formula  symmetry  case  method  remark  result  observed
LaZnGe  P63/mmc  -  hybrid DFT (HSE06)  -  lowest optical phonon at the zone centre (negative if imaginary) 71.38 cm⁻¹  -
Nb4GaC3  P63/mmc  -  DFT-LDA  doubtful: it includes the strain energy of another functional's geometry  energy of formation -0.67 eV/atom  -
MnPt3  P4/mmm  +0.8% biaxial strain in the (001) plane  DFT (r2SCAN)  -  net moment 0.00 μB/atom  unstrained MnPt3 (Pm-3m): saturation moment per atom = 1.01 μB
Ta4MoSi3  Cmmm  at a pressure of 2 GPa  DFT (r2SCAN)  -  volume 15.6 Å³/atom  -
TaSe2  P42/mnm  -  DFT (r2SCAN)  -  density 8.072 g/cm³; mean distance to the nearest neighbour 2.538 Å; lattice constant a 6.316 Å; lattice constant c 3.495 Å; mean distance from the Se site to its 3 nearest neighbours 2.567 Å  TaSe2 (2H, P63/mmc): density = 8.66 g/cm³
SnSi7C8  R3m  -1% biaxial strain in the (0001) plane  DFT (r2SCAN)  -  mean electron mass 0.54 m_e  -
VFeGaC  P-3m1  -  DFT (PBEsol)  -  energy of formation -0.35 eV/atom  -
CAsF5N2OSe2  P21/c  -  r²SCAN+D3(BJ)  -  energy of formation -1.11 eV/atom  -
Pb2SnTiO6  R3m  -  DFT (PBEsol)  -  lowest optical phonon at the zone centre (negative if imaginary) -101.0 cm⁻¹  -
Fr2NaLiSe2  P-4m2  -3% uniaxial strain along [100]  sX-LDA  -  calculated smallest direct gap 2.214 eV; median energy of the optical transitions 5.746 eV  -
UAu2  Cmcm  -  SevenNet-0 (machine-learned potential)  doubtful: it relaxed to a cell whose proportions differ from the given one's by over 8%; without LO-TO splitting  top optical phonon 110 cm-1  -
MnFe2PdCo2  P4mm  -  HSEsol  -  density of states within about 0.2 eV of the Fermi level 0.290 states/eV per atom; spin polarisation near the Fermi level -27.31 %; largest spin moment on one atom 3.990 μB  -
Ba2Au2STeF2  P4mm  -  PET-MAD-S 1.6 (machine-learned potential)  -  energy of formation -2.10 eV/atom  -
alpha-magnesium sesquicarbide  -  -  DFT (r2SCAN)  -  lattice constant a 5.259 Å; lattice constant b 6.392 Å; lattice constant c 3.711 Å; density 2.253 g/cm³; mean distance to the nearest neighbour 1.670 Å  a = 5.279 Å (powder X-ray diffraction, on the paper's own axes), density = 2.204 g/cm³ (X-ray)
Sr2LuFeO6  Fm-3m  -  WC  not the ground state; doubtful: it includes the strain energy of another functional's geometry  energy of formation -2.78 eV/atom  -
Re3FePdNi3  P4mm  using the Co3FePdNi3 cell parameters  DFT (r2SCAN)  -  net moment 0.44 μB/atom  -
BaIrRhO6  P312  at 2 GPa  optPBE-vdW  -  volume 14.9 Å³/atom  -
KPN2  Fd-3m  -  RPA@r²SCAN  -  energy of formation -0.52 eV/atom  -
TiNb3CN3  P3m1  +0.8% biaxial strain in the (0001) plane  DFT (PBEsol)  -  density of states within about 0.2 eV of the Fermi level 0.432 states/eV per atom; energy relative to the unstrained cell 1.254 meV/atom; mean in-plane stress, positive in tension 2.503 GPa  -
ZnHg4Se2Te3  I-4m2  under biaxial strain of +1% in the (001) plane, other dimensions fixed  DFT (PBEsol)  -  energy relative to the unstrained cell 1.795 meV/atom; mean in-plane stress, positive in tension 0.952 GPa  -
TlRbLa2O4  P-6m2  using the CsRbLa2O4 cell parameters  DFT (r2SCAN)  -  calculated band gap 2.33 eV  -
SnGeSSe  P2/m  -  MACE-MPA-0 (machine-learned potential)  -  shear modulus (Hill average) 25.06 GPa; Young's modulus (Hill average) 65.75 GPa; Poisson's ratio (Hill average) 0.312; longitudinal speed of sound in a polycrystal 4.173 km/s; transverse speed of sound in a polycrystal 2.183 km/s; elastic Debye temperature 252.5 K  -
Ca2HgO3  P-3m1  -  evGW0@r²SCAN  -  calculated smallest direct gap 3.036 eV  -
γ-titanium aluminide  P4/mmm  +3% [110]/[001] shear strain  EAM (force field)  -  energy relative to the unstrained cell 4.339 meV/atom; shear stress 2.771 GPa  -
Zr3Co3Zn2Hg  Amm2  -1.5% (001) biaxial strain  hybrid DFT (HSE06)  -  net moment 0.38 μB/atom  -
Na2ScFeO4  P2/m  -  MACE-MPA-0 (machine-learned potential)  -  bulk modulus 108 GPa  -
GeSc2S4  I-4m2  -  DFT (r2SCAN)  -  hole mass (harmonic mean over directions) 0.185 m_e  -
UPtSn  P-62m  [1-100] axis strained uniaxially by +0.5%  DFT (PBEsol)  -  net moment 0.89 μB/atom  -
BeZnSeTe  P2221  -  DFT (r2SCAN)  -  calculated band gap 2.04 eV  -
Mg3SnSi2O8  C2/m  +2% (100) biaxial strain  evGW0@PBEsol  -  calculated smallest direct gap 4.426 eV  -
NbW2CrN2  P4mm  -  DFT (PBEsol)  -  energy of formation -0.58 eV/atom  -
CoSnAl2  Cmcm  -  HSE03  -  volume 15.8 Å³/atom  -